First-principles data

| Formula | Space group | Case | Functional | Remark | Result | experiment |
|---|---|---|---|---|---|---|
| K5AuAs2 | R-3m | - | B1WC | - | calculated minimum direct energy gap 1.827 eV | - |
| ordered Cd0.2Zn0.8Se0.4Te0.6 | C2/m | at 1.5 GPa | DFT (r2SCAN) | - | average volume per atom 22 Å^3/atom | - |
| CuAlF6 | P-3 | -2.4% biaxial strain in the (0001) plane | SCAN+rVV10 | - | maximum site-projected spin moment 1.131 μ_B | - |
| MnNi2Li | Fm-3m | on the lattice of MnPd2Li | MS-B86bl | - | density of states within about 0.2 eV of the Fermi energy 0.522 states/eV per atom; mean carrier speed at the Fermi energy 5.328 10⁵ m/s; spin polarisation near the Fermi level -33.18 %; maximum site-projected spin moment 3.878 μ_B | - |
| Fe4CoBi4 | I4/m | - | DFT (r2SCAN) | - | net magnetic moment μ 1.4 μB/atom | - |
| C2H9N11O8 | C2/c | at 2 GPa | HSE06+D3(BJ) | - | average volume per atom 9 Å^3/atom | C2H9N11O8 (C2/c) at ambient pressure: volume = 9.38 Å³/atom (250 K, diffraction) |
| NaSeO2F | P2_1/m | - | hybrid DFT (HSE06) | doubtful | hole effective mass mh* harmonically averaged over directions 6.032 m_0 | - |
| TaV2Nb2Si10 | I4/mmm | at 2.5 GPa | DFT-PBEsol | - | average volume per atom 14 Å^3/atom | - |
| La4Sc4Ge4CN | Cmmm | - | DFT (r2SCAN) | - | unit cell dimension a 6.294 Å; cell parameter along the b axis 16.00 Å; lattice constant c 6.294 Å; density 5.512 g/cm³; mean NN distance 2.561 Å; minimum first-shell distance around Sc 2.212 Å | - |
| LaAu2ZnSb | P4/nmm | - | DFT (r2SCAN) | doubtful | density of states within about 0.2 eV of the Fermi energy 0.328 states/eV per atom | - |
| ordered Be2ZnSe2.5Te0.5 | P3m1 | +0.5% biaxial strain in the (0001) plane | TASK | - | calculated bandgap 3.2 eV | - |
| barium chromate(VI) (BaCrO4) | I4_1/a | at 2.5 GPa | B1WC | - | calculated minimum direct energy gap 4.108 eV | BaCrO4 (Pnma) at ambient pressure: band gap = 2.6 eV |
| BaCaZnS3 | Cmcm | - | HLE16 | - | hole effective mass mh* harmonically averaged over directions 0.994 m_0 | - |
| Eu2Pt6Si | C2/m | - | DFT (r2SCAN) | - | ΔEf -0.9 eV atom⁻¹ | - |
| Ba2PtCu | R3m | - | PET-OMAD-S (machine-learned potential) | - | elastic stiffness constant C11 51.48 GPa; elastic stiffness constant C12 23.19 GPa; elastic stiffness constant C13 0.05 GPa; elastic stiffness constant C33 -0.01 GPa; elastic stiffness constant C44 -0.01 GPa | - |
| ordered In0.2Ga0.8P0.2As0.8 | R3m | at 2 GPa | GAM | doubtful: the gap is so narrow that the bands may be crossed or inverted | calculated bandgap 0.1 eV | - |
| Ca2Ni4AgSb3 | P-4m2 | - | DFT (r2SCAN) | - | ΔEf -0.5 eV atom⁻¹ | - |
| Y4GaInN6 | C2/m | - | PET-OMat-S (machine-learned potential) | - | frequency of the lowest Γ-point optical mode (negative values denote imaginary frequencies) -110.6 cm^-1 | - |
| PbFCl-type lanthanum sulfofluoride | - | +1% biaxial strain in the (001) plane, other dimensions held | PET-MAD-S 1.6 (machine-learned potential) | - | ΔE vs. the undeformed cell 2.531 meV per atom; mean in-plane stress σ∥ (positive = tensile) 2.071 GPa | - |
| Ca2UAs2O10 | C2/m | - | hybrid DFT (HSE06) | - | average volume per atom 14 Å^3/atom | - |
| zinc monosulfide (ZnS) | P6_3mc | +1% biaxial strain in the (0001) plane | vdW-DF-cx | - | calculated minimum direct energy gap 2.235 eV | unstrained ZnS (sphalerite, F-43m): band gap = 3.6 eV (at Γ) |
| In2S2Te | R3m | - | HSE06+D3(BJ) | - | density of states within about 0.2 eV of the Fermi energy 0.165 states/eV per atom | - |
| In4PbGe3Te4 | Pm | - | r2SCAN+rVV10 | - | average volume per atom 33 Å^3/atom | - |
| Cs2Rb2KCuSb2 | R-3m | - | DFT (r2SCAN) | doubtful | hole effective mass mh* harmonically averaged over directions 1.821 m_0 | - |
| Ga4AlBP4Sb2 | Cm | - | hybrid DFT (HSE06) | - | calculated bandgap 1.5 eV | - |
| Ru2PtPdNi4 | Pmm2 | +2% biaxial strain in the (010) plane, other dimensions held | DFT-PBEsol | - | calculated bandgap 0.0 eV | - |
| Al4BP5 | I-4m2 | - | GFN1-xTB (tight binding) | without LO-TO splitting | highest Γ-point phonon frequency 579 cm^-1 | - |
| Cr6Ni3Pt | Amm2 | at 8 GPa | DFT (r2SCAN) | - | unit cell dimension a 3.411 Å; cell parameter along the b axis 3.406 Å; lattice constant c 19.12 Å; density 10.21 g/cm³; mean NN distance 2.410 Å; mean distance between the chromium site and the 12 closest atoms 2.518 Å | - |
| HfSn3S6Se2 | P3m1 | - | r2SCAN+rVV10 | - | median of the optical transition energies 5.356 eV | - |
| C2N2S3 | Pnma | - | PBE0 | - | calculated minimum direct energy gap 4.508 eV | - |
| Fe2Ni5Pd5 | Pmmm | Pmmm order with 67% unlike pairs | DFT (r2SCAN) | - | average volume per atom 13 Å^3/atom | - |
| ordered W0.5Mo0.5S1.5Te0.5 | - | two-dimensional crystal | DFT (r2SCAN) | - | me* 0.46 m_0 | - |